Simulation summary

Within PBE+D3(BJ)+U, Zn substituting for Ga in a sheet of GaAlTe2 (under -0.8% of biaxial strain in its plane, 1 in 9) (remark: doubtful: the moment doesn't fit the electron count, so bands are partly filled on this k-mesh) is found to have a net μ_spin per cell of 0.509 μ_B and a maximum local spin moment of 0.039 μ_B. Within PBEsol+D3(BJ), In₄AsN₂Sb (#25) (remark: doubtful: it includes the strain energy of another functional's geometry) is found to have an enthalpy of formation of 0.20 eV/atom. In₂Zn (#140) was studied in PBEsol, where its a equals 7.017 angstrom, its c lattice constant equals 5.272 angstrom, its theoretical density equals 7.550 g/cm3, its mean nearest-neighbour (NN) spacing equals 2.852 angstrom and its shortest interatomic distance d_min equals 2.636 angstrom. The (100) surface of BaAl4 (I4/mmm) (4.5 Å film) was studied in PBEsol, where its electron work function equals 3.48 eV. When GaN (P63mc) is measured, the ionisation energy is 7.5 eV (p-type; sum of electron affinity and band gap). Within r2SCAN+rVV10, the (10-10) surface of wurtzite GaN (P63mc) (5.5 Å film) is found to have a valence band maximum below the vacuum level of 5.98 eV. B8As4Bi3Sb (I-4m2) was studied in PET-OMat-S (machine-learned potential), where its bulk elastic modulus equals 101 GPa. GaAlIn₂N₄ (#6) was studied in PBEsol, where its calculated electronic band gap equals 0.85 eV. a ZrHfSr₂O₆(100) slab (#87) (8.7 Å slab) was studied in r2SCAN, where its electron affinity χ equals 1.97 eV. Within RPBE, Al₂CoIr (#225) (remark: doubtful: it includes the strain energy of another functional's geometry) is found to have an enthalpy of formation of -0.74 eV/atom. Ag on the Si site in HfSiO₄ (#216) (sublattice concentration 1/4) was studied in PBEsol, where its net μ_spin per cell equals 1 μ_B and its maximum local spin moment equals 0.156 μ_B. a SnSiO₄(100) slab (#82) (5.3 Å slab) was studied in PBEsol, where its surface formation energy equals 0.56 J/m2. Experiment gives the (0001) surface of Ru (P63/mmc) a work function of 5.52 eV (single crystal, (0001) face, photoemission). a hcp Ru(0001) slab (6.4 Å slab) was studied in PBE, where its electron work function equals 4.96 eV. Within HSE06, a neutral W-site vacancy in MoWSe₃Te (#156) (24 atoms per supercell) is found to have a calculated energy of the lowest unoccupied state relative to the highest occupied state of 0.158 eV. Within PBE, TiHfSi₄ (#6) is found to have an electronic density of states near the Fermi level (within about 0.4 eV) of 0.269 states/eV per atom. Within PBE, Sb substituting for S in BaPbS2 (R-3m) (1 in 14) is found to have a calculated widest band gap in the vicinity of the Fermi level of 1.271 eV and a calculated energy of the lowest unoccupied state relative to the highest occupied state of 0.000 eV. Experimentally, bulk SiO2 (P42/mnm) has an optical gap of 8.75 eV (single crystal, 290 K, optical absorption threshold). Within r2SCAN, an α-quartz SiO₂(0001) slab (11.0 Å slab) is found to have a calculated minimum direct energy gap of 4.173 eV. Sb on the Ti site (site 3 of 3) in Ti₃HfO₈ (#8) (16.7% Sb-doped) was studied in PBEsol (remark: doubtful: the moment doesn't fit the electron count, so bands are partly filled on this k-mesh), where its net μ_spin per cell equals 0.818 μ_B and its maximum local spin moment equals 0.188 μ_B. a ZnCdSe₂(112̄0) slab (#160) (8.3 Å slab) was studied in Stillinger-Weber (force field), where its surface formation energy equals 0.83 J/m2. When PdGe (Pnma) is measured, the volume is 15.75 Å³/atom (diffraction). MnP-type PdGe (#62) was studied in PBE, where its V/N equals 16.6 Å³/atom. Within PBEsol, Mn on the Co site in CoWSi₄ (#123) (sublattice concentration 1/4) is found to have an electronic density of states near the Fermi level (within about 0.4 eV) of 0.244 states/eV per atom. Within PET-OMat-S (machine-learned potential), Au₂Na₄SbAs (#38) is found to have an aggregate shear-wave velocity V_S of 1.411 km/s and a θ_D from the mean sound velocity of 160.7 K. N on the C site (next to 1 Si) in PbSiC₂ (#156) (6.25% N-doped) was studied in revPBE, where its calculated energy of the lowest unoccupied state relative to the highest occupied state equals 0.000 eV. Within PET-MAD-S 1.6+D3(BJ) (machine-learned potential), In₂BiSbTe₆ (#8) is found to have a G_VRH of 13.20 GPa, a VRH-averaged elastic modulus E of 34.82 GPa and a ν (Hill average) of 0.319. Within r2SCAN, a neutral Se-site vacancy in Cd₂Mg₂SeTe₃ (#47) (32 atoms per supercell) is found to have an electronic density of states near the Fermi level (within about 0.4 eV) of 0.103 states/eV per atom.